DFT results

Ag8Pd (P-3m1)
functional: HSEsol
calculated band gap: 0.00 eV

Al2GeSe (I-42d), -2.4% biaxial strain in the (001) plane, other dimensions held
functional: DD-r²SCANH
calculated band gap: 1.77 eV

Cs₃NbO₄ (Imm2), biaxial ε∥ = +1.5%, (001) plane
functional: DFT (PBEsol)
energy relative to the unstrained cell: 1.197 meV/atom
mean in-plane stress, positive in tension: 0.618 GPa

Ba₂MnMoO₆ (P4/mmm)
functional: r2SCAN meta-GGA
density of states within about 0.2 eV of the Fermi level: 0.223 states/eV per atom
largest spin moment on one atom: 3.682 μB
expt.: Ba2MnMoO6 (Fm-3m): ordered moment 3.87 μB (for Mn, 1.5 K, neutron powder diffraction)

NbNi₂ (Fd-3m)
functional: LDA+SOC
density of states within about 0.2 eV of the Fermi level: 1.694 states/eV per atom

TlNbF₈ (Amm2)
functional: HSE06 hybrid DFT
energy of formation: -2.64 eV per atom

LiYCu₄ (F-43m)
functional: MS-PBEl
volume: 14.9 Å³ per atom

BaSrSc₄O₈ (P-31m)
functional: DD-r²SCANH
calculated band gap: 6.81 eV

TiCoAg (I4mm), at 7.5 GPa
functional: MACE-MPA-0 (machine-learned potential)
volume: 14.1 Å³ per atom

Ca₂CdO₂I₂ (C2/m)
functional: DFT (PBEsol)
extinction coefficient at 193 nm: 2.053

FeCoSn (P6₃/mmc)
functional: DFT (PBEsol)
density of states within about 0.2 eV of the Fermi level: 1.213 states/eV per atom
spin polarisation near the Fermi level: -59.16 %
largest spin moment on one atom: 2.509 μB

lithium scandate (LiScO₂) (R-3m)
functional: B3LYP
remark: without LO-TO splitting
top optical phonon: 813 cm⁻¹